Bi4O3(BO3)2 (P21/c) by revPBE => formation energy -1.51 eV per atom
rocksalt europium selenide (No. 225) by r²SCANh => formation energy -2.38 eV per atom [experimental value: formation enthalpy = -2.334 eV/atom (298 K)]
antifluorite lithium selenide (No. 225) by PET-MAD (a learned potential that was trained on r²SCAN), at its own relaxed structure and not DFT's => formation energy -1.44 eV per atom [experimental value: formation enthalpy = -442.3 kJ/mol, or -1.528 eV/atom (calorimetry)]
ZrTe3O8 (Ia-3) by BLYP => formation energy -1.63 eV per atom
cubic iron disulfide by r²SCAN+rVV10 => formation energy -0.56 eV per atom [experimental value: formation enthalpy = -178.2 kJ/mol (pyrite, 298 K)]
triclinic B4Be4Na2O11 (No. 1) by rVV10 => formation energy -2.65 eV per atom
monoclinic BiO12Pb3V3 (No. 9) by r²SCAN+rVV10, corrected for spin-orbit coupling => formation energy -2.05 eV per atom
RbSn2Br5 (I4/mcm) by r²SCAN+rVV10, corrected for spin-orbit coupling => formation energy -1.15 eV per atom
tetragonal lithium tetraborate (No. 110) by PBE0 => formation energy -2.53 eV per atom [experimental value: formation enthalpy = -804 kcal/mol (298 K)]
rocksalt scandium nitride by PET-OMATPES (a learned potential that was trained on r²SCAN), at its own relaxed structure and not DFT's => formation energy -2.16 eV per atom [experimental value: formation enthalpy = -68 kcal/mol (298 K)]
AlN3Ti4 MAX phase by vdW-DF-cx => formation energy -1.66 eV per atom
YCl3 (C2/m) by rev-vdW-DF2 => formation energy -2.48 eV per atom [experimental value: formation enthalpy = -982 kJ/mol (298 K)]
D022 niobium trialuminide by optB86b-vdW => formation energy -0.42 eV per atom
tetragonal lanthanum copper oxyselenide (No. 129) by revPBE => formation energy -1.92 eV per atom
cubic CeOs4P12 (No. 204) by revPBE => formation energy -0.61 eV per atom
Cs2HgSn3S8 (P212121) by vdW-DF2 => formation energy -0.65 eV per atom
hexagonal Bi2Ge3O9 (No. 176) by HSE06+D3 => formation energy -1.57 eV per atom
claudetite (As2O3) (P21/c) by r2SCAN => formation energy -1.25 eV per atom [experimental value: formation enthalpy = -313 kcal/mol for As4O6, or -1.36 eV/atom (monoclinic, 298 K)]
trigonal cobalt(II) bromide (No. 164) by r2SCAN => formation energy -0.65 eV per atom [experimental value: formation enthalpy = -220.9 kJ/mol (C6, 298 K)]
B1 sodium hydride by BLYP => formation energy -0.27 eV per atom [experimental value: formation enthalpy = -13.7 kcal/mol (rock-salt, 298 K)]
pyrite-type MnTe2 (Pa-3) by r²SCAN+rVV10, corrected for spin-orbit coupling => formation energy -0.40 eV per atom [experimental value: formation enthalpy = -124.7 kJ/mol (powder, 298 K, EMF with liquid electrolyte)]
orthorhombic thallium tetrathiophosphate (No. 62) by HSE06+D3 => formation energy -0.47 eV per atom
CsBi3Se5 (Pnma) by r²SCAN+D3 => formation energy -0.68 eV per atom
hexagonal Al3Pd2Sm (No. 191) by r²SCANh => formation energy -0.96 eV per atom
rocksalt tantalum carbide by PET-MAD (a learned potential that was trained on r²SCAN), at its own relaxed structure and not DFT's => formation energy -0.68 eV per atom [experimental value: formation enthalpy = -143.6 kJ/mol, or -0.7442 eV/atom (298 K)]
rock-salt NaF (Fm-3m) by LAK => formation energy -3.06 eV per atom [experimental value: formation enthalpy = -569 kJ/mol (298 K)]
hexagonal Co3V (No. 194) by HSEsol => formation energy 0.03 eV per atom
cubic GaNi2V (No. 225) by vdW-DF2 => formation energy -0.16 eV per atom
orthorhombic AgI2O8V (No. 56) by revPBE (remark: it relaxed far from the starting structure) => formation energy -0.69 eV per atom
tetragonal diiron boride (No. 140) by r2SCAN => formation energy -0.25 eV per atom [experimental value: formation enthalpy = -17 kcal/mol (298 K)]
skutterudite EuOs4Sb12 by PBEsol => formation energy -0.16 eV per atom
rhombohedral scandium chloride (No. 148) by PBEsol => formation energy -2.20 eV per atom [experimental value: formation enthalpy = -922 kJ/mol (298 K)]